| crystal | symmetry | system | method | remark | result | measured |
|---|---|---|---|---|---|---|
| bertrandite (Be4Si2O7(OH)2) | - | - | r2SCANh, Reuss's bound, as under hydrostatic pressure | - | bulk modulus B_0 74 GPa | bulk modulus = 70 GPa (bertrandite, single crystal, isothermal, static compression) |
| kagome Fe3Sn2 | R-3m | - | LAK | - | heat of formation 0.21 eV/atom | - |
| YNiAl | P-62m | - | rev-vdW-DF2 | - | volume 18.0 Å³ per atom | - |
| Ba6BiB3S12 | P21/c | - | r2SCAN+rVV10, corrected for spin-orbit coupling | - | heat of formation -1.66 eV/atom | - |
| 1T-PdTe2 | - | - | rVV10 | - | calculated bandgap 0.00 eV | band gap = 0 eV (C6, a metal, no gap) |
| cubic KTaO3 | - | - | HSEsol | the highest polar mode's | long-wavelength transverse optical (TO) phonon frequency 190 cm⁻¹ | - |
| UB4 | P4/mbm | - | r2SCAN+D4 | - | heat of formation -0.57 eV/atom | formation enthalpy = -245.6 kJ/mol (tetragonal, 298 K) |
| rhombohedral Sb2Te3 | R-3m | - | r²SCAN | the highest polar mode's | long-wavelength transverse optical (TO) phonon frequency 157 cm⁻¹ | - |
| triclinic TlSbS2 | - | - | HSE06 | it relaxed far from the starting structure | calculated direct band gap 2.17 eV | smallest direct gap = 1.69 eV (300 K, reflectivity) |
| zinc-blende GaAs | - | - | BLYP | - | longitudinal sound velocity 4.57 km s⁻¹; transverse speed of sound 2.80 km s⁻¹; Debye temp. 313 K | longitudinal speed of sound = 5.09 km/s (298 K), transverse speed of sound = 3.35 km/s (single crystal, 300 K, piezoelectrically active shear mode), Debye temperature = 360 K (effective value at 300 K) |
| NaH3Se2O6 | P21/c | - | GGA-PBEsol | - | heat of formation -1.11 eV/atom | formation enthalpy = -1316.6 kJ/mol (single crystal, 298.15 K, solution/reaction calorimetry) |
| EuGe2-type SrGe2 | - | - | r2SCAN0 | - | heat of formation -0.56 eV/atom | - |
| Al2W3O12 | Pbcn | - | HSE06, Reuss's bound, as under hydrostatic pressure | - | bulk modulus B_0 66 GPa | - |
| α-Sm | - | - | vdW-DF-cx | - | volume 31.8 Å³ per atom | volume = 33.12 Å³/atom (diffraction) |
| C14 YOs2 | P63/mmc | - | GGA-PBE | - | Os spin magnetic moment m_s 0.00 μB | - |
| hexagonal GaS | - | - | LAK | - | calculated direct band gap 2.21 eV | smallest direct gap = 3.05 eV (hexagonal) |
| rhombohedral PrAlO3 | - | structure relaxed with r2SCAN+D4 | r²SCAN | - | clamped-ion dielectric permittivity ε(∞) 4.30 | - |
| CoGa3 | P42/mnm | - | HSEsol | - | volume 14.8 Å³ per atom | volume = 15.33 Å³/atom (diffraction) |
| chalcopyrite CdGeAs2 | I-42d | - | r2SCAN+rVV10 | - | C33 83.3 GPa; C44 42.4 GPa; C66 39.9 GPa | C33 = 86.6 GPa (single crystal), C44 = 42.1 GPa (tetragonal, single crystal, 298 K), C66 = 42.3 GPa (single crystal) |
| A15 Cr3Ir | - | - | PBE0 | - | net magnetization 0.04 μ_B/atom | - |
| CuP2 | P21/c | structure relaxed at the r²SCAN level | PBE0 | - | calculated direct band gap 2.21 eV | - |
| GaV4S8 | F-43m | - | BEEF-vdW | - | V spin magnetic moment m_s 1.12 μB | GaV4S8 (rhombohedral lacunar spinel, R3m): ordered moment = 0.22 μB (for V, 1.5 K, powder neutron diffraction) |
| ScF3 | Pm-3m | - | r²SCAN | - | lattice constant a 4.028 Å | a = 4.011 Å (ReO3 type, 298 K) |
| enargite-type Cu3PS4 | - | - | r²SCAN | - | volume 17.1 Å³ per atom | volume = 17.52 Å³/atom (diffraction) |
| LaAl | Cmcm | - | GGA-PBE | - | heat of formation -0.41 eV/atom | - |
| NaCl-type RbI | - | - | HSE06+D3 | - | highest zone-center phonon frequency with LO-TO splitting 110 cm⁻¹; LO(Γ) frequency 110 cm⁻¹ | zone-centre LO phonon = 103 cm⁻¹ (infrared reflectivity oscillator fit) |
| ulexite (NaCaB5O6(OH)6·5H2O) | - | - | BLYP | - | volume 9.1 Å³ per atom | volume = 8.61 Å³/atom (diffraction) |
| CdCl2 | R-3m | - | optB86b-vdW | - | heat of formation -1.28 eV/atom | formation enthalpy = -92.149 kcal/mol (298 K) |
| alpha-Co | P63/mmc | - | GGA-PBE | - | net magnetization 1.62 μ_B/atom | saturation moment per atom = 1.716 μB (extrapolated to 0 K) |
| hcp Sc | P63/mmc | - | AM05 | - | lattice constant a 3.285 Å; length of lattice vector c 5.102 Å | a = 3.31, c = 5.26 Å (hcp, 298 K) |
| Cu2ZnSiS4 | Pmn21 | on the r2SCAN structure | DD-RSH-CAM with spin-orbit coupling | - | calculated direct band gap 3.29 eV | smallest direct gap = 3.39 eV (wurtz-stannite, single crystal, E perpendicular to c, extrapolated to 0 K, piezoreflectance) |
| beta-alumina (NaAl11O17) | - | - | r2SCANh | - | volume 10.5 Å³ per atom | volume = 10.53 Å³/atom (diffraction) |